formula & space group & system & method & remark & result & experiment \\
\hline
(010)-oriented orthorhombic platinum silicide surface & - & thickness t = 7.2 Å & r2SCAN+rVV10 & doubtful: it includes the strain energy of another functional's geometry & γ_surf 1.8 J m-2 & - \\
ordered In0.5Al0.5N & R-3m & - & DFT (PBE) & - & a-axis length 3.103 Å; cell length c 15.42 Å; density 6.580 g/cm^3; ⟨dNN⟩ 2.158 Å; mean bond length at the Al site for 6-fold coordination 2.107 Å & - \\
SnSb2Te4 & - & neutral tellurium on the tin site (Te_Sn) in a sheet, supercell of 28 atoms & DFT (PBEsol) & - & height difference Δz between the highest and lowest atoms 11.12 Å; mean outward relaxation of the nearest neighbours around the defect 0.037 Å; greatest distance moved by any host atom 0.245 Å & - \\
MoSeTe & R3m & 2D sheet, thickness 1 layer & rSCAN & - & calculated direct gap Eg,dir 1.460 eV & - \\
(0001)-oriented ordered Sn0.5Ge0.5 surface & P-6m2 & d_slab = 21.1 Å, hydrogen termination & WC & - & DOS near EF (about ±0.2 eV) 0.028 states/eV per atom & - \\
(010)-oriented ordered Ga0.25Al0.75P0.25As0.75 surface & Cm & thickness t = 4.0 Å & DFT (PBE) & - & ionization potential (IP) 5.6 eV & - \\
BaCd2CTe & P3m1 & - & DFT (PBE) & - & ΔHf 0.0 eV per atom & - \\
Ta2O5 (tantala) & Cmmm & (010) facet, thickness t = 6.5 Å & DFT (PBEsol) & - & calculated bandgap 1.9 eV & bulk Ta2O5 (phase not stated): band gap = 3.85 eV (crystalline) \\
ZnCd3O4 & P-43m & - & HSEsol & - & calculated bandgap 1.1 eV & ZnCd3O4 (alloy, Fm-3m): optical gap = 2.8 eV \\
Fe4SbAs3S4 & P1 & - & r2SCAN meta-GGA & doubtful: it includes the strain energy of another functional's geometry & mixing energy relative to FeSbS and FeAsS in the P21/c structure 20.77 meV atom⁻¹ & - \\
LaB6 (lanthanum hexaboride) & Pm-3m & (111) facet, thickness t = 4.8 Å & RPBE+D3 & doubtful: it includes the strain energy of another functional's geometry & γ_surf 1.9 J m-2 & - \\
Co-Ni-Al compound CoNi3Al4 & Im-3m & neutral boron interstitial (B_i), 32-atom cell, chemical potentials of the pure elements & SevenNet-0 (machine-learned potential) & - & formation enthalpy 2.0 eV & - \\